TiNiSi2 in Pmn21, (100) surface, 7.6 Å film; PBEsol (remark: doubtful: it includes the strain energy of another functional's geometry); surface energy: 1.68 J/m²
InGaAlN3 in Cm; HSE06@PBE; calculated band gap: 2.49 eV
IrCoGeSi in P2_1; PBE; shortest distance between two atoms: 2.317 Å
Cd4Mg2S3Se3 in P-3m1, neutral point defect V_Se (site 2 of 2), 36-site supercell; PBE; mean outward shift of the defect site's first shell of neighbours: 0.028 Å; largest shift of a host atom: 0.035 Å
CrCoCu(010) in Imm2, 8.7 Å slab; PBEsol (remark: doubtful); density of states within about 0.2 eV of the Fermi level: 1.466 states/eV per atom
Fe3Ni2 in C2/m; PBEsol; volume: 10.9 Å³ per atom
LiBO2 in I-42d; HSE06@PBE; calculated smallest direct gap: 9.243 eV [observed: LiBO2 (P21/c): optical gap 7.56 eV (vacuum-UV transmission cutoff)]
AlIr(11-20) in R-3m, 5.6 Å slab; PBE (remark: doubtful: it includes the strain energy of another functional's geometry); surface energy: 2.05 J/m²
CuAlAsI in I2_12_12_1; PBE; formation energy: -0.20 eV per atom
MoWN2 in P-6m2; r2SCAN; density of states within about 0.4 eV of the Fermi level: 0.547 states/eV per atom
ordered InP0.5As0.5(11-20) in R3m, 8.5 Å slab; r2SCAN; electron affinity: 3.92 eV
Hf2N2S(11-20) in P6_3/mmc, 7.1 Å slab; SevenNet-l3i5 (machine-learned potential); surface energy: 1.22 J/m²
ordered WS1.5Se0.5 in Cm, 2D sheet, thickness of 2 layers; PET-OMAD-S+D3(BJ) (machine-learned potential); cleavage energy: 0.95 J/m²
FeMo in Pm-3m; PBEsol; volume: 13.1 Å³ per atom
Ru3Ga4(001) in C2/m, 4.8 Å slab; PBEsol; density of states within about 0.2 eV of the Fermi level: 1.210 states/eV per atom
Al2BAs3 in P3m1, point defect Ge_B (site 2 of 2), sublattice concentration 1/6; PBE+D3 (remark: doubtful); net spin moment of the cell: 0.355 μB; largest spin moment on one atom: 0.069 μB
CoCu2Al3 in P4/mmm, neutral point defect V_Cu, 24-site supercell; PBEsol; mean outward shift of the defect site's first shell of neighbours: -0.040 Å; largest shift of a host atom: 0.084 Å
FeNi2 in I4/mmm, point defect Co_Fe, 20% Co-doped; PBEsol; lattice constant a: 2.463 Å; lattice constant c: 10.46 Å; mean distance from the doped site to its 12 nearest neighbours: 2.451 Å; change in volume per atom: -0.427 %
Cu2Ni3Sn2 in C2/m; MACE-MPA-0 (machine-learned potential) (remark: without LO-TO splitting); highest zone-center phonon frequency: 232 cm⁻¹
δ3-molybdenum mononitride, neutral point defect H_i, supercell of 32 atoms, under nitrogen-rich conditions; PBE; formation energy: 2.11 eV
Bi8O8TeSe3 in C2/m; SevenNet-l3i5 (machine-learned potential); bulk modulus: 75 GPa
CaZn2P2 in C2/m, Si substituting for P, under +1.5% of biaxial strain in the (11-20) plane, 25% Si; PBEsol; lattice constant a: 7.009 Å; lattice constant b: 3.953 Å; lattice constant c: 6.833 Å; mean distance from the doped site to its 4 nearest neighbours: 2.462 Å; change in volume per atom: -0.144 %
ordered Ga0.6Al0.4As in Cm, point defect Si_As (site 4 of 5), sublattice concentration 1/15; PBE+D3(BJ) (remark: doubtful: it includes the strain energy of another functional's geometry); substitution energy: 1.45 eV
defect chalcopyrite CdIn2Se4 in I-4; SevenNet-l3i5 (machine-learned potential); formation energy: -0.59 eV per atom